| compound | space group | system | theory | remark | result | experimental value |
|---|---|---|---|---|---|---|
| hexagonal gallium mononitride | - | (10$\bar{1}$0) face, 13.9 Å thick layer | Stillinger-Weber (force field) | - | surface energy per unit area 2.09 J/m² | - |
| La$_2$OS$_2$ | Pnma | (0 1 0) face, 6.1 Å thick layer | DFT (PBEsol) | - | surface energy per unit area 0.92 J/m² | - |
| L21 Co$_2$MnGa | - | (1 1 0) face, 8.0 Å thick layer | r2SCAN meta-GGA | - | D(E) averaged from about 0.2 eV below to about 0.2 eV above E$_F$ 0.766 states/eV per atom; DOS spin polarization near E$_F$ -27.63 %; largest local magnetic moment (spin contribution) 3.466 μ_B | - |
| ordered W$_{0.5}$Mo$_{0.5}$Si$_2$ | C2/m | - | DFT (PBE) | - | D(E) averaged from about 0.2 eV below to about 0.2 eV above E$_F$ 0.088 states/eV per atom | - |
| Cs$_2$YAgF$_6$ | Fm$\bar{3}$m | (1 1 0) face, 10.0 Å thick layer | r2SCAN meta-GGA | - | mean nearest-neighbour distance 2.358 angstrom; film thickness measured between the outermost atomic centers 9.121 angstrom; shortest interatomic distance 2.094 angstrom | - |
| LaP$_3$O$_9$ (lanthanum polyphosphate) | C222$_1$ | neutral V$_{O}$ (site 4 of 5), 26-atom supercell | DFT (PBEsol) | - | theoretical largest spacing between adjacent energy levels near the Fermi level 4.176 eV; theoretical HOMO-LUMO gap 4.176 eV | - |
| Cs$_2$S$_3$ (dicesium trisulfide) | Cmc2$_1$ | (1 0 0) face, 7.8 Å thick layer | DFT (PBE) | - | theoretical E$_g$ (direct) 1.704 eV | - |
| BaH2 | Pnma | (010) surface, 4.1 Å film | optB88-vdW | doubtful: it includes the strain energy of another functional's geometry | surface energy per unit area 0.56 J/m² | - |
| Au3Zn | Pm-3m | - | DFT (PBEsol) | - | unit-cell edge length a 4.021 angstrom; theoretical density 16.76 g/cm³; mean nearest-neighbour distance 2.844 angstrom; shortest interatomic distance 2.844 angstrom | - |
| ordered Hf$_{0.75}$Ti$_{0.25}$S$_2$ | P$\bar{3}$m1 | two-dimensional crystal, 2 monolayers | HSE06 hybrid DFT | - | theoretical VBM–CBM gap 1.44 eV | - |
| Mg2BiSb3O12 | Cmm2 | - | SevenNet-l3i5 (machine-learned potential) | - | shear sound speed (polycrystalline) 3.538 km s⁻¹; Debye temperature derived from elastic moduli 511.1 K | - |
| Ni | Im-3m | - | r2SCAN meta-GGA | - | magnetization M 0.62 μ_B/atom | Ni (bcc, Im-3m): saturation moment per atom 0.52 μB (film, grown on GaAs(100), thickness up to 3.5 nm) |
| YRu$_3$Si$_2$ | P6/mmm | - | DFT (PBEsol) | - | mean atomic volume 15.7 Å3/atom | - |
| ordered W$_{0.25}$Mo$_{0.75}$C | Pmm2 | - | revPBE | - | D(E) averaged from about 0.4 eV below to about 0.4 eV above E$_F$ 0.213 states/eV per atom | - |
| ZrO2 | P42/nmc | (100) surface, 3.6 Å film | r2SCAN meta-GGA | - | surface energy per unit area 1.04 J/m² | ZrO2 (tetragonal, P42/nmc): mean surface energy 0.9 J/m² (nanostructure, surface enthalpy, nanocrystalline samples, area from XRD crystallite size, oxide melt solution calorimetry) |
| CdZnMo$_2$O$_8$ | P2 | - | DFT (PBEsol) | doubtful | m$_h$* (harmonic average over directions) 1.779 m_0 | - |
| Ge3Si3N8 | P-6 | C substituting for N (next to 3 Si), 1 in 16 | DFT (PBE) | - | total spin magnetic moment of the cell 1 μ_B; largest local magnetic moment (spin contribution) 0.395 μ_B | - |
| Ge8SSe5Te2 | Pm | - | rev-vdW-DF2 | - | avg. distance from Ge to its 3 NNs 2.640 angstrom | - |
| Ag2CuAl2 | - | (001) film, about 9 Å thick ({110} on the underlying tetragonal axes), with Au for the outermost Ag | DFT (PBE) | - | D(E) averaged from about 0.2 eV below to about 0.2 eV above E$_F$ 0.324 states/eV per atom | - |
| ordered Mg$_{0.5}$Zn$_{0.5}$O | P3m1 | neutral V$_{O}$ (next to 1 Mg and 3 Zn), 36-atom cell, chemical potentials of the pure elements | MACE-MPA-0 (machine-learned potential) | - | formation energy E$_f$ 4.69 eV | - |
| NbWS$_4$ | R3m | neutral S$_{W}$, 24-atom supercell | PBE+D3(BJ) | - | D(E) averaged from about 0.4 eV below to about 0.4 eV above E$_F$ 0.517 states/eV per atom | - |
| Ru$_2$Ni$_2$Cu | C2/m | (0 0 1) face, 5.4 Å thick layer | DFT (PBEsol) | - | surface energy per unit area 3.68 J/m² | - |
| Fe$_3$CoPtNi | P3m1 | (11$\bar{2}$0) face, 4.0 Å thick layer | DFT-LDA | doubtful | DOS spin polarization near E$_F$ -63.42 % | - |
| GeP | C2/m | sheet, 2 layers | HSE06@PBE | - | theoretical E$_g$ (direct) 1.466 eV | bulk GeP (C2/m): band gap 0.9 eV |